DFT results

Within r2SCAN+rVV10, tetragonal BiOBr (P4/nmm) is found to have a calculated energy band gap of 2.51 eV. In the lab, it shows an optical gap of 2.63 eV (powder, undoped solvothermal microspheres).

α-ZrCr<sub>2</sub> was studied in PBE0, where its atomic volume equals 18.0 Å³ per atom. When ZrCr2 (Fd-3m) is measured, the volume is 15.65 Å³/atom (diffraction).

rock-salt VO (Fm-3m) (on the r2SCAN+U structure) was studied in HISS, where its calculated energy band gap equals 4.54 eV.

rhombohedral perovskite praseodymium aluminate was studied in r2SCANh, where its unit-cell edge length a equals 5.341 Å and its lattice parameter c equals 12.967 Å. Experiment gives it a = 5.334, c = 12.97 Å.

pyrite-type silicon diarsenide (Pa-3, No. 205) was studied in vdW-DF3-opt2, where its unit-cell edge length a equals 6.082 Å. In experiments on it, a = 6.023 Å (diffraction).

Within PBE+D3, spessartine (Mn<sub>3</sub>Al<sub>2</sub>Si<sub>3</sub>O<sub>12</sub>) (remark: D3 may have made this false) is found to have a heat of formation of -2.48 eV atom⁻¹. Experiment gives it a formation enthalpy of -5686.9 kJ/mol, or -2.947 eV/atom (spessartine, 298 K).

γ′-trinickel aluminide was studied in r2SCAN+D4, where its K<sub>0</sub> equals 209 GPa. Measurements on it find a bulk modulus of 173.9 GPa (single crystal).

Within BLYP, C15 HfV<sub>2</sub> (remark: from a calculation that gave no moduli) is found to have an elastic modulus C<sub>11</sub> of 136 GPa, an elastic modulus C<sub>12</sub> of 137 GPa, an elastic modulus C<sub>13</sub> of 137 GPa, an elastic modulus C<sub>33</sub> of 136 GPa, an elastic modulus C<sub>44</sub> of -0.6 GPa and an elastic modulus C<sub>66</sub> of -0.6 GPa. Measurements on it find a C11 of 128 GPa (Laves C15, 200 K), a C12 of 102 GPa (Laves C15, 200 K) and a C44 of 17 GPa (200 K, sound velocity).

monoclinic K<sub>4</sub>Ge(P<sub>2</sub>S<sub>6</sub>)<sub>2</sub> (C2/c, No. 15) was studied in optB86b-vdW, where its heat of formation equals -0.71 eV atom⁻¹.

rock salt nickel oxide was studied in r2SCAN0, where its calculated energy band gap equals 5.90 eV. In experiments on it, the optical gap is 3.8 eV (at an unstated temperature, by optical reflectance).

monoclinic boron carbide (Cm, No. 8) was studied in LDA (remark: of the electrons alone, at long wavelengths), where its refraction index equals 2.65 and its birefringence equals 0.0354. When B4C (trigonal, R-3m) is measured, the refractive index is 3.231 (at 589 nm).

Within r2SCAN+D3, RbTiO(AsO4) (Pna21) (remark: of the electrons alone, at long wavelengths) is found to have a refraction index of 1.90 and a birefringence of 0.112. Measurements on it find a refractive index of 1.8294 (at 633 nm, least principal value) and a size of the birefringence of 0.0782 (at 1064 nm).

Within MACE-MPA-0 (a learned potential that was trained on PBE), at its own relaxed structure and not DFT's, cubic Fe<sub>2</sub>MnSi (Fm-3m, No. 225) is found to have a heat of formation of -0.32 eV atom⁻¹.

tetragonal BaMn<sub>2</sub>P<sub>2</sub> (I4/mmm, No. 139) was studied in HSE06+D3, where its Debye temperature equals 340 K. Experiment gives it a Debye temperature of 348 K (ThCr2Si2-type tetragonal, single crystal, calorimetric, low-temperature heat capacity).

Within B3LYP, C16 Zr<sub>2</sub>Ni (I4/mcm, No. 140) is found to have a spin contribution to the Ni magnetic moment of 0.00 μB.

Within vdW-DF3-opt2, huntite-type gadolinium iron borate is found to have a spin contribution to the Gd magnetic moment of 6.81 μB and a spin contribution to the Fe magnetic moment of 3.75 μB.